DFT results

Formula; Symmetry; Case; Functional; Remark; Result; lab value
PdAu; C2/m; -; EAM (force field); -; average volume per atom 16 Å³/atom; -
MoTiSiC3; P3m1; -; vdW-DF2; -; heat of formation 0.0 eV atom⁻¹; -
ordered Na0.5K0.5Se0.5S0.5; P3m1; -; PET-MAD-S 1.6 (machine-learned potential); -; heat of formation -1.0 eV atom⁻¹; -
Sc3SbSe2; Immm; at 0.5 GPa; PET-OMat-S (machine-learned potential); -; average volume per atom 22 Å³/atom; -
LiVTe2; P63/mmc; -; HSE06; -; calculated lowest direct band-gap energy E_dir 0.628 eV; -
LaIr5Al2; I4/mmm; -; r²SCAN; -; heat of formation -0.6 eV atom⁻¹; -
BiGa2Al3As6; P3m1; on the lattice of InGa2Al3As6; r²SCAN; -; "average nearest-neighbor distance ⟨dNN⟩ 2.453 Å; ⟨d⟩ from the Bi site to its 4 NNs 2.790 Å"; -
MgCuSn; F-43m; -; GGA-PBEsol; -; bulk elastic modulus 73 GPa; -
ferroelectric LiNbO3; R3c; +2.4% uniaxial strain along [0001]; r²SCAN; -; "strain energy Es 3.843 meV atom⁻¹; applied uniaxial stress (σ > 0 for tension) 4.856 GPa"; -
Ba3FeNb2O9; P-3m1; -; r²SCAN; -; heat of formation -3.0 eV atom⁻¹; -
Cd3GeN; Pm-3m; -; r²SCAN+SOC; -; average volume per atom 19 Å³/atom; -
KNaSnF6; P312; -; HSE06; -; average volume per atom 18 Å³/atom; KNaSnF6 (Pna21): volume 15.98 Å³/atom (diffraction)
Rb2ZrCl4Br2; I4/m; -; GGA-PBEsol; doubtful; directionally averaged hole effective mass (harmonic mean) 1.998 m_0; -
Co2Pt2CuAl; P4mm; -; LDA+SOC; -; magnetic moment 0.5 Bohr magnetons per atom; -
CdI2-type VI2; -; +1.5% [1-100] uniaxial strain; LDA; -; "largest single-site spin moment (m_max) 2.671 μ_B; strain energy Es 1.226 meV atom⁻¹; applied uniaxial stress (σ > 0 for tension) 0.884 GPa"; -
LuPtP; P-6m2; -; HSE06; -; "density of electronic states g(E) within roughly 0.2 eV on either side of the Fermi level 0.285 states/eV per atom; Fermi-surface average of vF 7.294 10⁵ m/s"; -
Re3C; P-6m2; -; r²SCAN+rVV10; -; density of electronic states g(E) within roughly 0.4 eV on either side of the Fermi level 0.396 states/eV per atom; -
Ta2GaB; R3m; -; GGA-PBEsol; -; average volume per atom 15 Å³/atom; -
half-Heusler ScPtSb; F-43m; -; GGA-PBEsol; -; directionally averaged hole effective mass (harmonic mean) 0.226 m_0; -
rutile-type ZrO2; -; +1% isotropic strain within the (001) plane; GGA-PBEsol; -; "lowest optical phonon frequency at Γ (imaginary shown as negative) 121.4 cm-1; Tr(κL)/3 at 300 K 16.00 W m-1 K-1; lattice contribution to the thermal conductivity normal to the c axis at 300 K 13.72 W m-1 K-1; phonon thermal conductivity along the c-axis at 300 K 20.57 W m-1 K-1; Tr(κL)/3 at 300 K with zero isotopic mass variance 16.22 W m-1 K-1"; "unstrained ZrO2 (cubic, Fm-3m): thermal conductivity 2 W/(m K) (ceramic); unstrained ZrO2 (phase not stated): thermal conductivity 1.97 W/(m K), thermal conductivity 2 W/(m K) (ceramic, stabilised)"
antiperovskite Lu3InN; -; -; BEEF-vdW; -; density of electronic states g(E) within roughly 0.2 eV on either side of the Fermi level 0.410 states/eV per atom; -
PbSnTe2; R3m; -; LDA; -; lowest optical phonon frequency at Γ (imaginary shown as negative) 50.12 cm-1; -
ZrRu4Ga3; P4/mmm; -; r²SCAN+rVV10; -; heat of formation -0.5 eV atom⁻¹; -
L10 VIr; -; under +1.8% shear between [110] and [001]; MACE-MPA-0 (machine-learned potential); -; "strain energy Es 1.555 meV atom⁻¹; stress in shear 2.005 GPa"; -
ordered ZrSi0.5Ge0.5O4; I-4; -; HSE06; -; calculated VBM–CBM gap 6.0 eV; -
LaBiGa2O6; R3; -; SevenNet-l3i5 (machine-learned potential); -; "Hill shear modulus 62.38 GPa; VRH Young's modulus 160.9 GPa; single-crystal elastic constant C11 249.1 GPa; single-crystal elastic constant C12 119.7 GPa; single-crystal elastic constant C13 64.55 GPa; single-crystal elastic constant C33 183.3 GPa"; -
ordered CaZn0.25Hg0.75As; P1; -; r²SCAN; -; average distance d_avg from Hg to the 4 nearest atoms 2.811 Å; -
BaMg3Te4; P63/mmc; -; r²SCAN; -; "lowest optical phonon frequency at Γ (imaginary shown as negative) 25.12 cm-1; one-third of the trace of the high-frequency dielectric tensor 7.221; directionally averaged long-wavelength refractive index 2.687"; -
GePtO4; I41md; -; vdW-DF2; doubtful: it includes the strain energy of another functional's geometry; heat of formation -1.1 eV atom⁻¹; -
CdAg6Al; P4/mmm; -; HSE06; -; calculated VBM–CBM gap 0.0 eV; -
Na3BiS4; I-42m; -; GGA-PBEsol; -; average volume per atom 29 Å³/atom; -
BaSrH3Cl; C2/m; -; r²SCAN; -; directionally averaged hole effective mass (harmonic mean) 0.400 m_0; -